Simulation summary

M-type yttrium orthotantalate / DFT (r2SCAN) / formation energy from the elements: -3.56 eV per atom; vs experiment: formation enthalpy = -2067 kJ/mol (powder, 298 K, oxide melt solution calorimetry)
FeB-type HfSi (Pnma), neutral Si vacancy, 32-atom cell / DFT (PBE) / electronic density of states near the Fermi level (within about 0.4 eV): 0.416 states/eV per atom
CdZnSi2O6 (R3, no. 146), neutral V_{Si} defect (site 2 of 2), 40-atom cell / DFT (PBEsol) (remark: doubtful) / net magnetic moment of the simulation cell (spin only): 4 μB / largest single-site spin moment (m_max): 0.403 μB
TaNbC2 (P-6m2, no. 187) / MACE-MPA-0 (machine-learned potential) / bulk modulus B: 304 GPa
Zr2Ti3 (Cm, no. 8), Ta_{Ti} defect (site 2 of 6), 1 in 18 / DFT (PBEsol) (remark: doubtful: the average over energy may be far from the value at the Fermi level itself, and can even change the other way) / electronic density of states near the Fermi level (within about 0.4 eV): 1.303 states/eV per atom
MoSSe (Pnma, no. 62), ultrathin sheet, 4 layers / HSE06@PBE / ionisation energy: 5.26 eV
HfZrTi2N4 (I-4m2, no. 119), vanadium dopant on a Ti site (site 1 of 2), 1 in 8 / PET-OMat-S (machine-learned potential) / substitution energy: 1.59 eV
Hf4CN3 (Cmmm, no. 65), O_{N} defect (site 1 of 2), 1 in 12 / DFT (PBEsol) / lattice constant a: 6.394 angstrom / b-axis length: 9.047 angstrom / length of lattice vector c: 3.198 angstrom / mean distance between the dopant and its 6 nearest neighbours: 2.328 angstrom / ΔV/V (per-atom volumes): 0.119 %
NiAs-type nickel bismuthide (P6_3/mmc, no. 194), (10-10) facet, 14.5 Å film / DFT (PBE) / electronic density of states near the Fermi level (within about 0.2 eV): 0.795 states/eV per atom
ZrPtS2Se2 (P-3m1, no. 164) / PBE+D3(BJ) / electronic density of states near the Fermi level (within about 0.4 eV): 0.150 states/eV per atom
MgCd2Cl6 (P-31m), sheet, 2 layers / PBEsol+D3(BJ) / ionisation energy: 7.92 eV
aluminium nitride (AlN) (F-43m, no. 216), (110) facet, 7.7 Å film / PBEsol+D3(BJ) / theoretical E_g^dir: 2.619 eV; vs experiment: AlN (F-43m): smallest direct gap = 5.93 eV (film, spectroscopic ellipsometry)
InGaAl2N4 (I-4), (100) surface, 6.8 Å film / DFT (r2SCAN) / ionisation energy: 5.05 eV
Ti3MoCN (Imm2, no. 44) / DFT (PBEsol) / mean atomic volume: 12.5 Å^3/atom
CoNi2Si6 (Immm, no. 71), (100) facet, 5.7 Å film / DFT (r2SCAN) (remark: doubtful) / electronic density of states near the Fermi level (within about 0.2 eV): 0.452 states/eV per atom
Ta2CoNiSi2 (R3m, no. 160), neutral Ni_{Si} defect (next to 3 Co and 1 Ni), 24-atom cell / DFT (PBEsol) / average outward relaxation of the first-neighbor shell around the defect: 0.092 angstrom / maximum atomic displacement in the host lattice: 0.096 angstrom
TaWSi4 (Cmmm, no. 65), (010) facet, 11.9 Å film / DFT (PBE) / E_vac − E_F: 4.43 eV
GaAl2As2Sb (P3m1, no. 156), (11-20) facet, 4.1 Å film / DFT (PBEsol) / mean nearest-neighbor separation: 2.443 angstrom / geometric slab thickness excluding atomic radii: 2.987 angstrom / closest atom–atom distance: 2.398 angstrom
beta-diantimony trioxide, (001) facet, 5.4 Å film / DFT (PBE) (remark: doubtful: it includes the strain energy of another functional's geometry) / surface formation energy: 0.80 J/m^2
GaBP2 (R3m, no. 160), Mg_{Ga} defect, 1 in 7 / DFT (LDA) / lattice constant a: 3.457 angstrom / length of lattice vector c: 17.81 angstrom / mean distance between the dopant and its 4 nearest neighbours: 2.347 angstrom / ΔV/V (per-atom volumes): 0.143 %
Ag2NiSn (P4/nmm, no. 129), (100) facet, 6.2 Å film / DFT (PBE) / electronic density of states near the Fermi level (within about 0.2 eV): 0.522 states/eV per atom
Al2SeS (P6_3mc, no. 186), ultrathin sheet, 2 layers / PBE+D3(BJ) (remark: doubtful) / electron affinity χ: 4.14 eV
Pt2SeS3, ultrathin sheet / PW91 (remark: doubtful: it includes the strain energy of another functional's geometry) / enthalpy of mixing from the two-dimensional end members PtS2 and PtSe2 of the same structure type: 6.667 meV atom⁻¹
Si2GeN4 (P1, no. 1) / HSE06@PBE / theoretical max. energy gap near E_F: 5.035 eV / theoretical energy of the lowest unoccupied state relative to the highest occupied state: 5.035 eV
C, B substituting for C in a sheet, 3.12% B / DFT (PBEsol) (remark: doubtful) / net magnetic moment of the simulation cell (spin only): 0.443 μB / largest single-site spin moment (m_max): 0.021 μB
ScInSiGeO7 (P1, no. 1) / DFT (r2SCAN) (remark: doubtful: it includes the strain energy of another functional's geometry) / formation energy from the elements: -2.65 eV per atom
Ga3NAs2 (Imm2) / DFT (PBE) / mean atomic volume: 19.1 Å^3/atom
Hf3Ge3N8 (Imm2, no. 44), neutral V_{N} defect (next to 3 Ge and 1 Hf), 28-atom cell, from the pure elements / DFT (PBEsol) / energy of formation: 1.74 eV
WAl12 (Im-3, no. 204), (001) facet, 11.3 Å film / DFT (PBEsol) / E_vac − E_F: 4.09 eV
demicheleite-(Cl) (BiSCl) (Pnma) / HSE06@PBE / theoretical max. energy gap near E_F: 2.507 eV / theoretical energy of the lowest unoccupied state relative to the highest occupied state: 2.507 eV; vs experiment: band gap = 1.89 eV (experimental value quoted from Springer Materials)
PbSn3O8 (Cmmm, no. 65) / SevenNet-0 (machine-learned potential) / formation energy from the elements: -1.46 eV per atom
YLiSi (P-62m, no. 189) / DFT (PBEsol) / mean atomic volume: 19.5 Å^3/atom